Q: What does PBEsol give for Cs3KAu2P2 (Pm) (cell parameters taken from Cs3KAg2P2)?
A: The calculated energy gap is 0.73 eV.

Q: What does r2SCAN give for Mg2Si2PAs3 (C2)?
A: The mean interatomic distance between arsenic and its 4 nearest neighbouring atoms is 2.485 angstrom.

Q: What does r2SCAN give for Mg2HgZnS4 (P3m1)?
A: The cell volume per atom is 22.7 Å³/atom.

Q: What does r2SCAN give for Na2SnBr4 (Cmmm)?
A: The calculated lowest direct band-gap energy E_dir is 3.144 eV.

Q: What does PBEsol give for Ba2RuTaO6 (Fm-3m)?
A: The enthalpy of formation is -2.57 eV atom⁻¹.

Q: What does LDA give for CsRbCa2As2 (P4mm)?
A: The calculated energy gap is 1.32 eV.

Task: estimate the r2SCAN result for La4SnGe3 (Cm) ((010) biaxial strain, ε = -1%).
Answer: DOS within ~0.2 eV of EF 0.795 states/eV per atom, energy difference ΔE with respect to the unstrained lattice 2.698 meV atom⁻¹ and mean in-plane normal stress in the tension-positive convention -1.435 GPa

Task: estimate the LDA result for SnO (tin(II) oxide) (Pca21) (external pressure of 4 GPa).
Answer: cell volume per atom 15.5 Å³/atom
Experimentally, SnO (P4/nmm) at ambient pressure has a volume of 17.48 Å³/atom (diffraction).

Task: estimate the WC result for K5PS (P4/mmm).
Answer: calculated energy gap 0.63 eV

Q: What does mBEEF give for SnSi6C (P3m1)?
A: The DOS within ~0.2 eV of EF is 0.119 states/eV per atom.

Q: What does PBEsol give for CoPt3O6 (Cmmm) (external pressure of 8 GPa) (remark: not the ground state)?
A: The wavenumber of the lowest-lying optical phonon at the Brillouin zone centre (negative if imaginary) is 124.5 1/cm.

Task: estimate the r2SCAN+D3(BJ)-ATM result for Sn3GeO8 (P-4m2) ((110) biaxial strain, ε = +1%).
Answer: cell volume per atom 12.9 Å³/atom